{"formula": "HZO(010) surface", "sg": "No. 11", "case": "d_slab = 5.4 Å", "xc": "PBEsol", "theoretical direct gap Eg,dir [eV]": 2.913}
{"formula": "BiSeI", "sg": "Pnma", "xc": "r2SCAN", "formation energy [eV per atom]": -0.6, "lab value": "formation enthalpy -102.4 kJ/mol (powder, 298 K, EMF with an ionic-liquid electrolyte)"}
{"formula": "Na4MoWO8", "sg": "F-43m", "xc": "PBEsol", "density ρ [g cm⁻³]": 4.396, "average distance from each atom to its closest neighbor [Å]": 1.956, "unit-cell edge length a [Å]": 9.106, "mean Mo–neighbor distance (4 nearest neighbors) [Å]": 1.777, "mean W–neighbor distance (4 nearest neighbors) [Å]": 1.796}
{"formula": "TaNbN2", "sg": "P-3m1", "case": "(10-10) surface, 10.0 Å film", "xc": "PBEsol", "E_surf [J/m2]": 2.3}
{"formula": "Sb4SeSTe4", "sg": "No. 6", "xc": "SevenNet-l3i5+D3(BJ) (machine-learned potential)", "formation energy [eV per atom]": -0.2}
{"formula": "HfZr3O8", "sg": "Amm2", "xc": "PBEsol", "unit-cell edge length a [Å]": 3.579, "length of lattice vector b [Å]": 7.155, "lattice constant c [Å]": 10.33}
{"formula": "TaNbO5(010) surface", "sg": "No. 11", "case": "d_slab = 7.7 Å", "xc": "PBEsol", "theoretical bandgap [eV]": 2.4}
{"formula": "potassium chloride", "case": "(110) film, with a thickness of about 11 Å", "xc": "revPBE", "electron affinity [eV]": 0.5}
{"formula": "sodium yttrium chloride(11-20) surface", "sg": "No. 148", "case": "d_slab = 14.1 Å", "xc": "r2SCAN", "ionization energy [eV]": 7.3}
{"formula": "TiPt2S2Se4", "sg": "No. 156", "xc": "optB88-vdW", "electronic density of states near the Fermi level (within about 0.4 eV) [states/eV per atom]": 0.289}
{"formula": "SrF2", "case": "(111) film, about 10 Å thick, with Cl for the outermost F", "xc": "revPBE+D3(BJ)", "theoretical bandgap [eV]": 5.6}
{"formula": "Zr3Ru3VSi2(10-10) surface", "sg": "No. 189", "case": "d_slab = 5.7 Å", "xc": "r2SCAN", "E_vac − EF [eV]": 3.6}
{"formula": "Zr2Pt2Si3Ge", "sg": "No. 25", "xc": "MACE-MPA-0 (machine-learned potential)", "Debye temperature from elastic wave velocities [K]": 328.6}
{"formula": "Ti4HgPbC2", "sg": "P-6m2", "case": "(11-20) surface, 4.7 Å film", "xc": "PET-OMAD-S (machine-learned potential)", "E_surf [J/m2]": 2.1}
{"formula": "Pt2Si3", "sg": "P63/mmc", "case": "(0001) surface, 18.2 Å film", "xc": "rSCAN", "E_vac − EF [eV]": 4.4}
{"formula": "ThCr2Si2-type YIr2Si2", "case": "Sn(Si), 1-in-10 replacement", "xc": "r2SCAN", "substitutional energy [eV]": 2.0}
{"formula": "AgBiO2", "sg": "No. 166", "xc": "PBEsol", "highest zone-center phonon frequency of the computed cell [cm⁻¹]": 550.5}
{"formula": "NiAs-type magnesium sulphide", "case": "Ag(Mg), 1-in-18 replacement", "xc": "PBEsol", "theoretical energy of the lowest unoccupied state relative to the highest occupied state [eV]": 0.000}
{"formula": "In2GaN3", "sg": "No. 156", "case": "neutral V(In) (site 3 of 4), supercell of 36 atoms", "xc": "rSCAN", "maximum spin magnetic moment on a single atom [μ_B]": 0.549}
{"formula": "GeSb2S2Te2", "case": "neutral Te(S) (3-fold site) in a sheet, supercell of 28 atoms", "xc": "PBE+D3(BJ)", "remark": "doubtful", "electron affinity [eV]": 4.9}
{"formula": "ZrSnS4", "sg": "No. 12", "case": "sheet, 1L", "xc": "rev-vdW-DF2", "electron affinity [eV]": 6.5}
{"formula": "Si2CGe", "sg": "P-4m2", "xc": "PET-MAD-S 1.6 (machine-learned potential)", "volume per atom [Å³ per atom]": 15}
{"formula": "CoPtSi4", "sg": "No. 166", "case": "Ni(Co), 1-in-4 replacement", "xc": "PBE", "substitutional energy [eV]": 0.4}
{"formula": "HgMg3S2Se2", "sg": "No. 156", "xc": "r2SCAN", "unit-cell edge length a [Å]": 4.155, "lattice constant c [Å]": 13.50}